Compound	Space group	Case	Theory	Remark	Result	experiment
Ag1 Mo1 Nb2 Ru4	P4/mmm	(001) biaxial strain, ε∥ = -3%, ε⊥ = 0	LDA (VWN)	-	density of states within about 0.2 eV of the Fermi level 0.759 states/eV per atom	-
B1 C1 Co2 In2 Rh4	I4/mmm	-	SCAN	doubtful: it includes the strain energy of another functional's geometry	formation energy -0.21 eV per atom	-
Au3 Ca2 Ga4 Ni1	P4̄m2	(100)-plane biaxial strain: +1.2%	PBEsol+DMFT	-	largest lasting moment of a d shell in the paramagnet 0.099 μB; largest instantaneous moment of a d shell 0.970 μB; mass enhancement of the quasiparticles 1.099	-
Mo1 S3 Sr1	Pm3̄m	1.5 GPa	DFT-LDA	-	volume 20.3 Å³ per atom	-
As1 La1 O3	R3m	-	HSE	-	bulk modulus 56 GPa	-
C10H6Cl2CuI4N2	P-1	-	r2SCAN+D3(BJ)	-	volume 17.7 Å³ per atom	volume 18.06 Å³/atom (293 K, diffraction)
Ca1 O6 Ta2	P4/mmm	-	MACE-MPA-0 (machine-learned potential)	without LO-TO splitting	highest zone-center phonon frequency 928 cm⁻¹	-
Cu1 Pd1 V2	P4/mmm	-	MS1	-	volume 13.0 Å³ per atom	-
O10 Os9	P1̄	-	MACE-MPA-0 (machine-learned potential)	-	lowest optical phonon at the zone centre (negative if imaginary) 54.77 cm⁻¹	-
LiZnGe	P63/mmc	-	OFR2	-	formation energy -0.19 eV per atom	-
Nb1 O6 Pb1 Ta1	P1̄	P1̄ chemical order, 33% hetero-pairs	GGA-PBEsol	doubtful: it relaxed to a cell whose proportions differ from the given one's by over 8%	volume 14.7 Å³ per atom	-
ordered Sn₀.₆Ge₀.₁Si₀.₃	R3m	-	r²SCAN	-	volume 29.1 Å³ per atom	-
Nb1 S4 Se2 Sn2	C2/m	(001)-plane biaxial strain: -1.5%	rVV10	-	density of states within about 0.2 eV of the Fermi level 0.300 states/eV per atom; energy relative to the unstrained cell 3.149 meV/atom; mean in-plane stress, positive in tension -1.465 GPa	-
Ba1 Pd2 S4	P2₁/m	(001)-plane biaxial strain: +1.6%	GGA-PBEsol	-	mean electron effective mass 1.17 electron masses	-
C₂₆H₁₀F₄S₄	P2₁/c	-	rVV10	-	hole mass (harmonic mean over directions) 4.442 m_e	-
Cu1 Ru2 Ti3	P3̄m1	at the lattice parameters of Ti₃Co₂Cu	SCAN+rVV10	-	density of states within about 0.2 eV of the Fermi level 0.510 states/eV per atom	-